First-principles data

According to HISS, the neutral S vacancy (V$_{\mathrm{S}}$) (next to 2 O) in K$_{2}$S$_{2}$O$_{5}$ (space group P2$_{1}$/m) (36-atom cell) has a calculated maximum bandgap in the neighbourhood of the Fermi energy of 5.450 eV and a calculated ε(lowest unoccupied) − ε(highest occupied) of 5.450 eV.
At the HISS level, the (0001) Nb$_{4}$Rh surface (space group R$\bar{3}$m) (13.8 Å film) (remark: doubtful: it includes the strain energy of another functional's geometry) shows a surface energy γ of 3.58 J/m².
According to HSE06 hybrid DFT, the (100) Li$_{2}$ZnSiS$_{4}$ surface (space group I$\bar{4}$) (11.1 Å film) has an ionization energy of 7.03 eV.
According to HSE06 hybrid DFT, a N atom occupying an O lattice site (N$_{\mathrm{O}}$) (2-fold site) in SbTaO$_{4}$ (space group Pnna) (3.12% N) has a cell length a of 5.575 angstrom, a cell length b of 11.94 angstrom, a unit cell dimension c of 4.953 angstrom, a doped-site bond distance d$_{avg}$, averaged over the 2 nearest neighbours of 2.125 angstrom and a lattice volume change on a per-atom basis of 0.332 %.
At the HSEsol level, the (001) rock-salt plutonium antimonide surface (6.2 Å film) shows a net spin moment of 2.50 Bohr magnetons per atom.
According to HSE06 hybrid DFT, a Bi atom occupying a Ca lattice site (Bi$_{\mathrm{Ca}}$) (site 1 of 3) in SrCa$_{5}$O$_{6}$ (space group C2/m) (1 in 15) has a calculated maximum bandgap in the neighbourhood of the Fermi energy of 2.655 eV, a calculated ε(lowest unoccupied) − ε(highest occupied) of 1.487 eV, a net magnetic moment of the simulation cell (spin only) of 1 Bohr magnetons and a largest local spin magnetic moment μ$_{spin}$ of 0.199 Bohr magnetons.
According to r2SCAN meta-GGA, the (010) Ge$_{2}$Bi$_{2}$Se$_{5}$ surface (space group Cm) (5.7 Å film) has a calculated bandgap of 1.42 eV.
At the r2SCAN meta-GGA level, SrGa$_{2}$Te$_{4}$ (space group Cccm) shows a cell length a of 6.772 angstrom, a cell length b of 11.79 angstrom and a unit cell dimension c of 11.85 angstrom. Experiment gives it a = 6.74, b = 11.621, c = 11.634 Å (diffraction, on the paper's own axes).
According to DFT (PBEsol), a Pd atom occupying a Nb lattice site (Pd$_{\mathrm{Nb}}$) in double perovskite strontium aluminum niobate (1 in 4) has a substitution energy of 10.03 eV.
At the GAM level, the (110) Mg$_{2}$SSe surface (space group I$\bar{4}$2d) (6.1 Å film) shows a conduction band minimum below the vacuum level of 3.18 eV.
According to r2SCAN meta-GGA, the (110) Zr$_{5}$Fe$_{4}$Co surface (space group P4/mmm) (8.9 Å film) (remark: doubtful) has a workfunction of 4.13 eV.
According to HSE06 hybrid DFT, the (100) surface of Sr2HgAsSb (space group Cmc21) (4.6 Å film) has a calculated E$_{g}$ (direct) of 0.684 eV.
According to HSE06 hybrid DFT, the (100) surface of BaCuPS4 (space group I-4) (16.9 Å film) has a calculated E$_{g}$ (direct) of 3.324 eV.
At the rVV10 level, a 2D form of VPt$_{3}$S$_{3}$Se$_{5}$ (space group Cm) (1 layer) (remark: doubtful) shows a conduction band minimum below the vacuum level of 5.14 eV.
According to DFT (PBEsol), a Te atom occupying a P lattice site (Te$_{\mathrm{P}}$) in CaZn$_{2}$P$_{2}$ (space group P$\bar{3}$m1) (1 in 12) has a substitution energy of 0.97 eV.
At the r2SCAN meta-GGA level, a Se atom occupying a N lattice site (Se$_{\mathrm{N}}$) in TaMoN (space group P4/nmm) (25% Se) shows a D(E) averaged from about 0.4 eV below to about 0.4 eV above E$_{F}$ of 0.283 states/eV per atom.